Calculated properties

Zn4HgCdS6 in P3m1 | PET-OMAD-S+D3(BJ) (machine-learned potential) | elastic stiffness constant C44: 20.82 GPa | Voigt-Reuss-Hill Poisson ratio ν_VRH: 0.348 | aggregate compressional wave velocity V_P: 4.521 km s⁻¹ | polycrystalline transverse sound velocity: 2.183 km s⁻¹ | θ_D from elastic constants: 267.2 K
Mo2Co2Al in Immm | vdW-DF3-opt1 | mean density of states in a window of roughly ±0.2 eV centred on E_F: 1.022 states/eV per atom
C13H9NSe in P2_12_12_1, at 2 GPa | HSE06+D3(BJ) | calculated band gap: 3.07 eV
Sn9Si2C in P3m1 | PBEsol+D3(BJ) | mean density of states in a window of roughly ±0.4 eV centred on E_F: 0.213 states/eV per atom
NbHfSr2O6 in P4/mmm | r2SCAN meta-GGA | lattice constant a: 4.068 angstrom | lattice constant c: 8.166 angstrom | density: 6.667 g cm⁻³ | mean nearest-neighbour distance: 2.199 angstrom
YLaRb2Te4 in P2/m | DFT (PBEsol) | average volume per atom: 37.8 Å³ per atom
Bi2MoO6 in Aea2 | mBJ | calculated band gap: 2.50 eV; vs experiment: Bi2MoO6 (Pca21): optical gap = 2.66 eV (powder, diffuse reflectance Tauc plot)
hexagonal YSi2, +1% uniaxial strain along [0001] | HSE06 hybrid DFT | calculated band gap: 0.00 eV; vs experiment: unstrained YSi2 (phase not stated): band gap = 0 eV (metallic, no gap)
Al2Ru3B2 in Cmmm | r2SCAN meta-GGA | average volume per atom: 11.1 Å³ per atom
Sn2Au3Ni3 in Pm | PET-OMat-S (machine-learned potential) | formation energy per atom: -0.05 eV/atom
ZrNbSTe3 in P3m1 | rev-vdW-DF2 | average volume per atom: 27.0 Å³ per atom
Zn3FeLu4 in P4/mmm | r2SCAN meta-GGA | compression modulus: 81 GPa
RuTlCsCl6 in F-43m | DFT (PBEsol) | net spin moment: 0.22 Bohr magnetons per atom
C10H12N2O4 in P-1 | r2SCAN+D3(BJ)-ATM | calculated lowest direct bandgap: 4.464 eV
C6H6N4O2 in P-1 | DD-r2SCANH | calculated lowest direct bandgap: 5.928 eV
Cr3C2 in P4/mbm, +1.5% biaxial strain in the (110) plane | DFT (PBEsol) | average volume per atom: 8.4 Å³ per atom; vs experiment: unstrained Cr3C2 (Pnma): volume = 9.02 Å³/atom (diffraction)